DFT results

| compound | space group | case | lab value | theory | result |
|---|---|---|---|---|---|
| La4RuIr | Cmmm | (100) surface, 14.1 Å film | - | DFT (PBEsol) | E_vac − E_F 2.70 eV |
| orthorhombic Sc2MnTeO8 | Cmmm, #65 | neutral antisite Mn on the Sc sublattice (MnSc), supercell size: 24 atoms | - | DD-PBE0 | computed largest energy gap near the Fermi level 1.330 eV; computed energy of the lowest unoccupied state relative to the highest occupied state 1.330 eV; net spin magnetisation per cell 10 μ_B; maximum site-projected spin moment 3.355 μ_B |
| tetragonal Pt4Ag5 | I4/mmm, #139 | - | - | DFT (r2SCAN) | lattice constant a 8.580 angstrom; c lattice constant 3.980 angstrom; density 14.96 g/cm³; nearest-neighbor distance averaged over all atoms 2.786 angstrom; minimum atomic pair distance r_min 2.730 angstrom |
| monoclinic ordered Mg0.125Zn0.875S0.625Te0.375 | Cm, #8 | Bi substituting for S (BiS) (site 4 of 5), on 1 of 10 sublattice sites | - | DFT (r2SCAN) | net spin magnetisation per cell 1 μ_B; maximum site-projected spin moment 0.218 μ_B |
| Ni2SiO4 | Fd-3m | - | Ni2SiO4 (Pnma): ordered moment 2.08 μB (for Ni, the larger of two sites' moments, at 2 K, by neutron diffraction, on a powder) | TM | maximum site-projected spin moment 0.000 μ_B |
| monoclinic Pd2AgCu9Sn4 | Pm, #6 | - | - | DFT (r2SCAN) | DOS near E_F (about ±0.4 eV) 0.284 states/eV per atom |
| U2Ir2Sn | P4/mbm | - | - | DFT (PBEsol) | lattice constant a 7.578 angstrom; c lattice constant 3.491 angstrom |
| trigonal RuTlTeO6(11-20) surface | P312, #149 | film 10.5 angstroms in thickness | - | DFT (PBEsol) | nearest-neighbor distance averaged over all atoms 1.920 angstrom; film thickness (nucleus to nucleus) 10.34 angstrom; minimum atomic pair distance r_min 1.683 angstrom |